{"formula": "ScAl2Ga3As6", "sg": "P31m", "xc": "r2SCAN", "hole mass (harmonic mean over directions) [m_e]": 0.290, "highest zone-centre vibration of the computed cell [cm⁻¹]": 355.4, "energy of mixing from AlGaAs2 and ScGaAs2 in the P3m1 structure [meV/atom]": 8.191}
{"formula": "sinoite (Si2N2O)", "case": "(010) surface, 8.3 Å thin film", "xc": "LDA", "electron affinity [eV]": 3.88}
{"formula": "R8 Ge", "case": "(10-10) surface, film thickness: 3.6 Å, termination: H", "xc": "PBEsol", "ionization energy [eV]": 5.39}
{"formula": "Ge3Si3N8", "sg": "P-6", "case": "Al substituting for Ge, 8.33% Al", "xc": "PBEsol0", "calculated widest gap near the Fermi level [eV]": 3.975, "calculated gap between filled and empty levels [eV]": 1.133, "largest spin moment on one atom [μB]": 0.334}
{"formula": "CuPt-ordered Ga2PAs", "sg": "R3m", "case": "(11-20) surface, 5.9 Å film", "xc": "PBEsol+D3", "surface energy [J/m2]": 0.98}
{"formula": "AlFeP2S6", "case": "two-dimensional (2D) nanosheet", "xc": "PBEsol", "ionization energy [eV]": 4.45}
{"formula": "Li2AlGaO4", "sg": "C2221", "xc": "r2SCAN", "mean electron mass [m_e]": 0.45}
{"formula": "LaYTa2O8", "sg": "C2", "case": "neutral antisite yttrium on the tantalum sublattice (YTa) (site 2 of 2), 24-atom simulation cell", "xc": "HSE06@PBE", "calculated widest gap near the Fermi level [eV]": 4.095, "calculated gap between filled and empty levels [eV]": 1.615, "net spin moment of the cell [μB]": 2, "largest spin moment on one atom [μB]": 0.296}
{"formula": "NbSiC2", "sg": "R3m", "case": "(11-20) surface, 9.6 Å thin film", "xc": "PET-MAD-S 1.6 (machine-learned potential)", "surface energy [J/m2]": 2.04}
{"formula": "ordered CdS0.25Te0.25Se0.5", "sg": "Pm", "xc": "r2SCAN", "volume [Å³/atom]": 29.5}
{"formula": "Li5PCl2", "sg": "P2/m", "xc": "PBE", "mean electron mass [m_e]": 0.43}
{"formula": "ordered Cd0.5Zn0.5Se", "sg": "R3m", "case": "(11-20) surface, 4.1 Å thin film", "xc": "PBEsol", "mean distance to the nearest neighbour [Å]": 2.421, "distance between the film's outermost nuclei [Å]": 2.703, "shortest distance between two atoms [Å]": 2.365}
{"formula": "In2GaAlSb4", "sg": "Cm", "xc": "PET-OMAD-S+D3(BJ) (machine-learned potential)", "lowest optical phonon at the zone centre (negative if imaginary) [cm⁻¹]": 31.57}
{"formula": "GaAlNAs", "sg": "P3m1", "case": "neutral aluminum interstitial (Al(i)), 36-atom simulation cell, with respect to the elemental phases", "xc": "PBE", "defect formation energy [eV]": -2.05}
{"formula": "SnPtSe4", "sg": "P2/m", "case": "indium incorporated on the tin sublattice (InSn), substitution level 1/4", "xc": "r2SCAN+D3(BJ)", "density of states within about 0.4 eV of the Fermi level [states/eV per atom]": 0.249}
{"formula": "ordered Hf0.5Ti0.5O2", "sg": "P2/c", "case": "(001) surface, 5.0 Å thin film", "xc": "PBEsol", "electron affinity [eV]": 3.24}
{"formula": "ordered Zr0.25Hf0.75O2", "sg": "C222", "xc": "PBEsol", "remark": "doubtful: it includes the strain energy of another functional's geometry", "energy of formation [eV/atom]": -3.51}
{"formula": "ordered Ge0.3Si0.7", "sg": "Cm", "case": "neutral germanium interstitial (Ge(i)), Si-rich limit, 30-atom supercell", "xc": "SevenNet-l3i5 (machine-learned potential)", "defect formation energy [eV]": 3.04}
{"formula": "VNi2", "case": "film, in (001) orientation,, thickness ≈ 8 Å, Ag substituted for the outermost Ni", "xc": "LDA (VWN)+SOC", "density of states within about 0.2 eV of the Fermi level [states/eV per atom]": 0.859}
{"formula": "ordered In0.75Ga0.25P0.125As0.875", "sg": "Pm", "case": "magnesium incorporated on the gallium sublattice (MgGa) (next to 3 As and 1 P), substitution level 1/4", "xc": "PBEsol", "substitution energy [eV]": 0.23}
{"formula": "K5Sr2P3", "sg": "I4/mmm", "xc": "PBE", "elastic Debye temperature [K]": 232.0}
{"formula": "Ta2Nb4C3N3", "sg": "P3m1", "xc": "MACE-MPA-0 (machine-learned potential)", "bulk modulus [GPa]": 320}
{"formula": "ordered Mg0.25Zn0.75O", "sg": "P3m1", "case": "neutral vacancy on the oxygen sublattice (VO) (site 2 of 4), 32-atom simulation cell, with respect to the elemental phases", "xc": "MACE-MPA-0 (machine-learned potential)", "defect formation energy [eV]": 4.91}
{"formula": "D019 WCo3", "case": "neutral vacancy on the tungsten sublattice (VW), W-rich limit, 24-atom supercell", "xc": "r2SCAN", "remark": "doubtful: it includes the strain energy of another functional's geometry", "defect formation energy [eV]": 2.79}
{"formula": "PtAs2", "sg": "P-3m1", "case": "neutral vacancy on the platinum sublattice (VPt), As-rich limit, 27-atom supercell", "xc": "PBE+D3(BJ)", "defect formation energy [eV]": 1.06}
{"formula": "B2NP", "sg": "R3m", "case": "(11-20) surface, 8.7 Å thin film", "xc": "PBE", "ionization energy [eV]": 4.83}
{"formula": "CsCl", "sg": "Pm-3m", "case": "(110) surface, 11.2 Å thin film", "xc": "PBE", "remark": "doubtful: it includes the strain energy of another functional's geometry", "surface energy [J/m2]": 0.09}
{"formula": "SnBr2", "sg": "Pnma", "experiment": "a = 8.394, b = 4.237, c = 10.525 Å (X-ray powder diffraction, on the paper's own axes)", "xc": "rev-vdW-DF2", "lattice constant a [Å]": 8.466, "lattice constant b [Å]": 4.201, "lattice constant c [Å]": 10.46}
{"formula": "Sr2HfTiO6", "sg": "I4/m", "case": "Nb substituting for Ti, 1 in 4", "xc": "PBEsol", "lattice constant a [Å]": 5.620, "lattice constant c [Å]": 8.090, "mean distance from the doped site to its 6 nearest neighbours [Å]": 1.985, "change in volume per atom [%]": 1.250}
{"formula": "Ta3Nb2WC6", "sg": "P-62m", "xc": "PBE", "density of states within about 0.4 eV of the Fermi level [states/eV per atom]": 0.698}
{"formula": "VWCN", "sg": "R3m", "case": "(11-20) surface, 4.6 Å thin film", "xc": "r2SCAN", "density of states within about 0.2 eV of the Fermi level [states/eV per atom]": 0.522}
{"formula": "ordered Ta0.5Nb0.5P", "sg": "Pc", "case": "(010) surface, 14.1 Å thin film", "xc": "PBE", "remark": "doubtful: it includes the strain energy of another functional's geometry", "surface energy [J/m2]": 2.32}